Calculated properties

compound, space group, system, theory, remark, result, experiment
ordered Mg0.5Hg0.5GeAs2, I-4, -1.2% [001] uniaxial strain, SCAN, doubtful: the gap is so narrow that the bands may be crossed or inverted, theoretical minimum direct energy gap 0.084 eV, -
AlAsPSc, R3m, +1% biaxial strain parallel to (11-20), MS-B86bl, -, strain energy per atom 1.500 meV/atom; half-trace of the in-plane stress tensor (compression negative) 1.140 GPa, -
In2Ni3Se2 shandite, -, P = 8 GPa, PBEsol+DMFT, -, max. long-lived d moment (PM state) 0.057 μ_B; maximum instantaneous local moment of a d shell 0.971 μ_B; mass enhancement factor 1.251, -
CuMg3Pt2, P4/mmm, -, r2SCAN, -, cell volume per atom 15 Å3/atom, -
ordered MgS0.8Te0.2, I-4m2, +2.25% biaxial strain parallel to (001), r2SCAN, -, cell volume per atom 25 Å3/atom, -
GaInSe3TeZn, P1, -, r2SCAN+D4, -, me* 0.16 m₀, -
AgAlTe2, I-42d, -, r2SCAN, -, cell volume per atom 31 Å3/atom, volume 29.31 Å³/atom (diffraction)
MgS2, Pnnm, -, r2SCAN, -, cell volume per atom 19 Å3/atom, -
ordered K0.5Li0.5SnBr3, R3, -, r2SCAN, -, ΔEf -1.3 eV atom⁻¹, -
S5SeSn3, P31m, +1.5% biaxial strain parallel to (0001), HSE06+D3(BJ), -, softest optical mode frequency at q = 0 (negative if unstable) 68.78 cm-1, -
Ba2O6YZr, C2/m, -2.4% biaxial strain parallel to (001), r2SCAN, -, theoretical E_gap 0.0 eV, -
AlS4W, C2/m, -, r2SCAN, -, ΔEf -0.8 eV atom⁻¹, -
CsSe2Y, P-3m1, -, HSE06, -, theoretical minimum direct energy gap 2.990 eV, -
Si6TaTi2, C222, -, PBEsol, -, ΔEf -0.6 eV atom⁻¹, -
pyrochlore Lu2Ti2O7, Fd-3m, at 6 GPa, r2SCAN, -, softest optical mode frequency at q = 0 (negative if unstable) 32.20 cm-1; mean electronic dielectric constant ε∞ 5.471; direction-averaged n(0) 2.339; optical birefringence (extraordinary minus ordinary) 0.000, -
ordered Hf0.5Zr0.5IrAs, P-4m2, -, revPBE0, -, theoretical E_gap 1.3 eV, -